According to PBEsol, the Cs-Mg-Cd-Sn compound Cs4MgCdSn2 (C2/m, no. 12) (C2/m chemical order, 33% hetero-pairs) has an average volume per atom of 44.8 Å³ per atom.

According to LDA, platinum niobium telluride (PtNb2Te6) (C2/m, no. 12) has an average volume per atom of 25.1 Å³ per atom.

According to PBEsol, titanium niobium carbide (TiNb4C4) (I4/m, no. 87) has an average volume per atom of 12.0 Å³ per atom.

At the PBEsol level, the W-Mo-Ir-Ru compound WMoIr2Ru4 (Amm2, no. 38) shows an average volume per atom of 13.9 Å³ per atom.

According to r2SCAN, platinum iron nickel silicide (Pt2FeNi2Si2) (C2/m, no. 12) (parallel magnetic moments) (remark: doubtful) has an average volume per atom of 12.7 Å³ per atom.

At the r2SCAN level, Hg2Ge2As3P (C2, no. 5) (remark: doubtful) shows an average volume per atom of 24.6 Å³ per atom.

At the rVV10 level, CBrN (I4mm, no. 107) (at 4 GPa) shows an average volume per atom of 19.7 Å³ per atom.

According to PBEsol, HgZnTe2 (P63mc) has an average volume per atom of 31.2 Å³ per atom.

According to rMS-RPBEl, the Mo-Co compound Mo2Co (I4/mcm, no. 140) has an average volume per atom of 13.8 Å³ per atom.

According to r2SCAN, lanthanum iridium oxide (La4IrO7) (C2/m, no. 12) has an average volume per atom of 15.5 Å³ per atom.

At the MACE-MPA-0 (machine-learned potential) level, the Mo-Re compound Mo5Re (C2/m, no. 12) shows an average volume per atom of 15.5 Å³ per atom.

According to r2SCAN, the Ru-Pt-Ag compound Ru3Pt2Ag (Cm, no. 8) ((001) biaxial strain, ε = +0.5%) has an average volume per atom of 14.8 Å³ per atom.

At the r2SCAN level, InAl3Sb2As2 (R3m) shows an average volume per atom of 27.4 Å³ per atom.

According to PBEsol, radium tin chloride (RaSnCl6) (R-3, no. 148) has an average volume per atom of 26.3 Å³ per atom.

At the r2SCAN level, niobium cobalt nickel silicide (Nb3CoNi2Si3) (P3m1, no. 156) shows an average volume per atom of 15.0 Å³ per atom.

At the PBEsol level, LaMnGe (P4/nmm) (+1% uniaxial strain along [001]) shows an average volume per atom of 20.5 Å³ per atom.

According to PBEsol, niobium germanide (Nb2Ge) (I4/mmm, no. 139) has an average volume per atom of 16.7 Å³ per atom.

At the r2SCAN level, the Zr-Ni-Cu compound Zr3Ni2Cu (P4/mmm, no. 123) shows an average volume per atom of 16.6 Å³ per atom.

According to r2SCAN, Nb7C2N5 (Immm, no. 71) ((010) biaxial strain, ε = -1%) has an average volume per atom of 10.7 Å³ per atom.

At the MACE-MPA-0 (machine-learned potential) level, iron nickel germanide (FeNi6Ge) (P4/mmm, no. 123) (ε_[001] = +0.8%, uniaxial) shows an average volume per atom of 11.3 Å³ per atom.

According to r2SCAN, zirconium aluminum chromium oxide (Zr6AlCrO2) (Amm2, no. 38) has an average volume per atom of 16.9 Å³ per atom.

At the rVV10 level, XeBr2 (I4/mmm) shows an average volume per atom of 43.4 Å³ per atom.

Experiment gives AgCd2GaS4 (Pmn21) a volume of 23.30 Å³/atom (293 K, diffraction). At the r2SCAN level, silver cadmium gallium sulfide (AgCd2GaS4) (Pmn21, no. 31) shows an average volume per atom of 23.5 Å³ per atom.

According to r2SCAN, cobalt indium tin antimonide (Co4In3Sn2Sb) (P3m1, no. 156) has an average volume per atom of 18.4 Å³ per atom.

According to PBEsol, barium nitride (Ba5N4) (Cmce, no. 64) has an average volume per atom of 21.7 Å³ per atom.

At the PET-MAD-S 1.6 (machine-learned potential) level, Y3Sc3AsTe5 (Cm, no. 8) shows an average volume per atom of 26.8 Å³ per atom.

According to r2SCAN, Cd7HgS7Se (R3m) (+1% uniaxial strain along [0001]) has an average volume per atom of 26.0 Å³ per atom.

According to WC, ruthenium nickel silicide (RuNi5Si6) (Pmm2, no. 25) has an average volume per atom of 11.7 Å³ per atom.

At the PBEsol level, In4NP2As (Pm, no. 6) ((100) biaxial strain, ε = -2%) shows an average volume per atom of 22.5 Å³ per atom.

According to r2SCAN, the V-Mo compound V3Mo5 (P4/mmm, no. 123) has an average volume per atom of 14.7 Å³ per atom.

At the r2SCAN level, SrLa2S2F4 (I4/mmm, no. 139) shows an average volume per atom of 18.1 Å³ per atom.

According to rev-vdW-DF2, magnesium copper zinc oxide (MgCu2ZnO4) (Pmm2, no. 25) has an average volume per atom of 11.0 Å³ per atom.